Computed values

beta-sodium disulfide (No. 194), +2% (0001) biaxial strain | PBE0@PBE | calculated band gap 3.2 eV
3R-molybdenum(IV) sulfide (No. 160), under an applied pressure of 1 GPa | HSE06+D3(BJ) | volume 16 Å³/atom; vs measured: MoS2 (R3m) at ambient pressure: volume = 17.68 Å³/atom (diffraction)
Fe2Pt3 (I4/mmm) | DFT (PBEsol) | net magnetic moment 1.4 μB/atom
monoclinic Ta-Au compound TaAu5 (No. 12), under an applied pressure of 12 GPa | rev-vdW-DF2 | density of states within about 0.2 eV of the Fermi level 0.439 states/eV per atom
trigonal titanium oxide (Ti6O) (No. 162) | DFT (PBEsol) | resistivity from phonons at 300 K (in the basal plane) 95.91 μΩ cm | resistivity from phonons at 300 K (along c) 36.55 μΩ cm | electron-phonon coupling constant λ 0.359 | electrons' mean free path at 300 K 3.193 nm
rhombohedral KBaSrO6I (No. 146) | DFT (r2SCAN) (remark: doubtful) | hole mass (harmonic mean over directions) 3.409 m_e
trigonal hafnium nickel phosphide (HfNi2P2) (No. 164) | DFT (PBEsol) | phonon-limited resistivity at 300 K 20 μΩ cm
monoclinic V-Ni-Pd-Pt compound V8NiPd2Pt (No. 12) | DFT (r2SCAN) | volume 13 Å³/atom